Computed values

We ran DFT (r2SCAN) on LaLuF6 (Pmn21) and found that its cell volume per atom is 13.2 A^3/atom. When MgO7ReV (R3) is calculated with r2SCAN+U, the cell volume per atom is 18.4 A^3/atom. We ran r2SCAN+U on iron antimonate (FeSbO4) (I4_1md) and found that its cell volume per atom is 11.1 A^3/atom. We ran r2SCAN+rVV10 on O2RbSm (R-3m) and found that its cell volume per atom is 18.0 A^3/atom. In experiments on it, the volume is 18.23 Å³/atom (diffraction).